Simulation summary

Compound; Symmetry; System; Theory; Remark; Result; expt.
Al2 Nb3 Ru6 Ti1; P-3m1, trigonal; -; r²SCAN; doubtful; N(E) within ~0.4 eV of E_F 0.271 states/eV per atom; -
fluorite CeO2; -; -; r2SCAN0; -; computed minimum direct band gap 4.769 eV; smallest direct gap 3.27 eV (cubic fluorite, powder, UV-vis absorption)
SrHfSb2S2; P4mm; -; LAK; doubtful: it includes the strain energy of another functional's geometry; formation energy from the elements -1.07 eV/atom; -
24R-SiC; -; (0001) biaxial strain, ε = -1.5%; GFN1-xTB (tight binding); -; directionally averaged hole effective mass (harmonic mean) 1.072 m_e; unstrained SiC (α, hexagonal, P63mc): hole mass 1 m_e
nitratine (NaNO3); -; 4 GPa; GGA-PBEsol; -; "unit-cell edge length a 5.024 Å; length of lattice vector c 15.26 Å; ρ 2.538 g cm⁻³; mean NN distance 1.466 Å; min. O–1NN distance 1.257 Å; longest O–neighbour distance in the first coordination sphere 1.257 Å"; "NaNO3 (R-3c) at ambient pressure: density 2.257 g/cm³ (given as specific gravity); NaNO3 (soda-niter, R-3c) at ambient pressure: a = 5.08, c = 16.84 Å"
C2 Si1 Ti1; P3m1, trigonal; -; GGA-PBEsol; doubtful; directionally averaged hole effective mass (harmonic mean) 1.011 m_e; -
Bi1 K1 Mg1; P4/nmm, tetragonal; +2.25% shear deformation between [100] and [001]; PBE+D3; -; minimum optical phonon frequency ω_min at the Γ point (imaginary modes negative) 52.42 cm-1; -
zinc-blende GaAs; F-43m; -3% biaxial strain in the (001) plane; MACE-MPA-0 (machine-learned potential); -; "strain energy 12.25 meV per atom; mean biaxial stress (tension positive) -2.827 GPa"; -
LuSr2VO6; P4/mmm; -; TPSS; -; N(E) within ~0.2 eV of E_F 0.176 states/eV per atom; -
O4 Si1 Sn1; Pc, monoclinic; (001) biaxial strain, ε = +1%; r²SCAN; -; "longest Sn–neighbour distance in the first coordination sphere 2.177 Å; lattice strain perpendicular to the (001) planes -0.363 %"; -
N5 Nb3 Ti2; R-3m, rhombohedral; -; GGA-PBE; -; "C33 441.2 GPa; C44 200.7 GPa; VRH Poisson's ratio 0.284; polycrystalline longitudinal sound velocity 8.306 km s⁻¹; isotropic aggregate V_S 4.564 km s⁻¹; Debye characteristic temperature from elastic data 695.8 K"; -
O4 Sc1 Ta1; P21, monoclinic; -; GW (G₀W₀@PBE); -; computed bandgap energy 4.57 eV; -